Calculations on Al2HfO6Pb (P4/mmm, no. 123) with DFT-r2SCAN yield a calculated energy gap of 2.56 eV. Measurements on unstrained PbS (Fm-3m) find a band gap of 0.41 eV (direct). With GW (G0W0@PBE), we obtain for galena (PbS) (Fm-3m, no. 225) (-1% biaxial strain in the (001) plane) a calculated energy gap of 0.76 eV. With MACE-MPA-0 (machine-learned potential), we obtain for Co2Pd (I4/mmm, no. 139) an average volume per atom of 12.6 Å^3/atom. Calculations on Ni3Pt3Si2 (Pmmm, no. 47) with DFT (LDA) (remark: doubtful: it includes the strain energy of another functional's geometry) yield a ΔEf of -0.45 eV/atom. With GW (G0W0@PBE), we obtain for ordered Sc0.5Al0.5N (P4/mmm, no. 123) a calculated smallest valence-to-conduction band gap at the same k-point of 1.762 eV. Measurements on Ge (Fd-3m) find a bulk modulus of 76 GPa (isotropic aggregate from single-crystal data). With Tersoff (force field), we obtain for Ge a B0 of 76 GPa. Experiment gives InP (F-43m) a shear modulus of 33 GPa and a Young's modulus of 95 GPa (polycrystal). With DFT-r2SCAN, we obtain for wurtzite InP (P63mc, no. 186) an arithmetic mean of the Voigt and Reuss shear moduli of 33.84 GPa, a Hill-averaged Young's modulus of 87.09 GPa, a stiffness matrix element C11 of 116.9 GPa, a stiffness matrix element C12 of 49.36 GPa and a stiffness matrix element C13 of 36.28 GPa. Calculations on Sn2Ge3SiN8 (C2) (+3.6% biaxial strain in the (001) plane, other dimensions held) with DFT-PBE (remark: doubtful) yield a hole conductivity effective mass (directional harmonic mean) of 1.705 m0. In the lab, CdTe (F-43m) shows a band gap of 1.45 eV (bulk). With HSE06@PBE, we obtain for CdTe a calculated smallest valence-to-conduction band gap at the same k-point of 1.255 eV. Calculations on GaAlP2 (R3m) (+3% uniaxial strain along [1-100], other dimensions held) with PET-OMAD-S (machine-learned potential) yield an elastic strain energy of 8.123 meV per atom and a uniaxial stress (tension positive) of 4.215 GPa. With PBE+D3(BJ), we obtain for CuPt-ordered InGaAs2 (R3m) an average volume per atom of 25.7 Å^3/atom. Calculations on MAX-phase AlNTi2 (-3% biaxial strain in the (0001) plane) with DFT-PBEsol yield a D(E) averaged from about 0.2 eV below to about 0.2 eV above EF of 0.442 states/eV per atom, an elastic strain energy of 27.82 meV per atom and a half-trace of the in-plane stress tensor (compression negative) of -12.13 GPa. With DFT-r2SCAN, we obtain for O3SnZn (Pnma, no. 62) a conduction-band effective mass of 0.21 m0. Calculations on C2SiZr (P63mc, no. 186) with PET-MAD-S 1.6 (machine-learned potential) yield an average volume per atom of 13.5 Å^3/atom. Calculations on Al5CuNiPt2 (P3m1, no. 156) (+0.75% uniaxial strain along [0001]) with PET-MAD-S 1.6 (machine-learned potential) yield an average volume per atom of 16.4 Å^3/atom. In experiments on CaCd2 (P63/mmc), a = 5.993, c = 9.654 Å (C14). With DFT-PBEsol, we obtain for CaCd2 (P63/mmc, no. 194) a density of 6.081 g/cm3, a ⟨dNN⟩ of 3.064 Å, a unit-cell edge length a of 5.982 Å, a c-axis lattice parameter of 9.336 Å and a ⟨dNN⟩ (Cd site, 6-fold coordination) of 2.960 Å. With DFT-r2SCAN, we obtain for BrCdCsI2 (Pmmm, no. 47) (-1.2% uniaxial strain along [010]) a calculated smallest valence-to-conduction band gap at the same k-point of 1.949 eV. In the lab, unstrained BTi (Pnma) shows a volume of 10.67 Å³/atom (diffraction). With PET-OMat-S (machine-learned potential), we obtain for B27-BTi (+1% biaxial strain in the (001) plane) an average volume per atom of 10.9 Å^3/atom. With DFT (LDA), we obtain for Li2BiGaO4 (P-3m1) (remark: doubtful) a hole conductivity effective mass (directional harmonic mean) of 2.078 m0. With DFT-PBEsol, we obtain for cubic perovskite O3PbTi a hole conductivity effective mass (directional harmonic mean) of 0.415 m0. With CHGNet 0.3.0 (machine-learned potential), we obtain for CaCsH3 (Pm-3m, no. 221) (+1% biaxial strain in the (111) plane) an average volume per atom of 19.9 Å^3/atom. Calculations on ordered Ga0.5Al0.5Bi (P3m1, no. 156) (-2.4% uniaxial strain along [0001], other dimensions held) with DFT (LDA) (remark: doubtful: the k-mesh, or the interpolation on it, may be too coarse) yield a D(E) averaged from about 0.2 eV below to about 0.2 eV above EF of 0.046 states/eV per atom. Calculations on an isolated sheet of ordered AlTe0.5Se0.5 with DFT-PBE yield a minimum optical phonon frequency ω_min at the Γ point (imaginary modes negative) of 53.52 cm^-1. Calculations on HfS6Sn2 (P-3m1, no. 164) (-1% biaxial strain in the (0001) plane) with r2SCAN+D3(BJ) yield a hole conductivity effective mass (directional harmonic mean) of 0.406 m0, an elastic strain energy of 2.605 meV per atom and a half-trace of the in-plane stress tensor (compression negative) of -1.786 GPa.